Simulation summary

Cu2V3 (I4/mmm), at 9 gigapascals
functional: HISS
near-Fermi-level density of states (DOS, window half-width ≈ 0.2 eV): 0.464 states/eV per atom

Au3InSn2 (P-6m2)
functional: DFT-r2SCAN
near-Fermi-level density of states (DOS, window half-width ≈ 0.2 eV): 0.310 states/eV per atom

AlFeGaRh3 (I4/mmm)
functional: DFT-PBEsol
compression modulus: 217 GPa

aluminium phosphate (Cmmm)
functional: PBEsol on HSE06 bands with spin–orbit coupling
μ_n (directional avg., T = 300 K): 239.3 cm²/Vs

ordered CdSn0.5Ge0.5As2 (I-42m)
functional: LAK
theoretical E_gap: 0.0 eV

Al4Ga2NiY (P4/mmm)
functional: DFT-HSE06
remark: doubtful: it includes the strain energy of another functional's geometry
formation energy: -0.5 eV/atom

MoAgNi2 (I4/mmm)
functional: HISS
near-Fermi-level density of states (DOS, window half-width ≈ 0.2 eV): 0.592 states/eV per atom
avg. Fermi velocity v_F: 4.119 10⁵ m/s

AgLa2LiO2Se2 (P-4m2)
functional: DFT-HSE06
theoretical minimum direct band gap: 3.000 eV

Nb2Pt3Ta (P4/mmm)
functional: PBEsol+DMFT
largest long-lived d-shell local moment in the paramagnetic state: 0.109 Bohr magnetons
largest unscreened (instantaneous) d-shell local moment: 1.724 Bohr magnetons
m*/m_band: 1.055

Cd3O4Sr (Pm-3m)
functional: DFT-r2SCAN
calculated density: 7.239 g/cm3
average nearest-neighbor distance ⟨d_NN⟩: 2.411 Å
lattice parameter a: 4.822 Å
⟨d_NN⟩ (Sr site, 6-fold coordination): 2.411 Å

ordered Cd0.25Zn0.75Se0.25Te0.75 (Pmm2), in the unit cell of MgZn3SeTe3
functional: DFT-r2SCAN
average nearest-neighbor distance ⟨d_NN⟩: 2.566 Å
⟨d_NN⟩ (Cd site, 4-fold coordination): 2.724 Å

Ni2Pt3 (C2/m)
functional: DFT (LDA)
net magnetic moment μ: 0.4 μB per atom

LiScPtSi (F-43m)
functional: WC
remark: doubtful
m_e*: 0.92 m_0

BiGaO2S (P4mm)
functional: DFT-HSE06
formation energy: -1.2 eV/atom

Pb2CdI6 (P-31m), -1.5% biaxial strain in the (0001) plane
functional: DFT (LDA)
min. optical phonon freq. at Γ (imag. as negative): 22.62 cm⁻¹

cobalt monosilicide (Pnma), under biaxial strain of +2.4% in the (001) plane, other dimensions fixed
functional: DFT-HSE06
remark: without LO-TO splitting
top zone-centre optical mode: 396 cm⁻¹
experimental value: unstrained CoSi (P213): highest zone-centre phonon = 420 cm⁻¹ (single crystal, infrared reflectivity)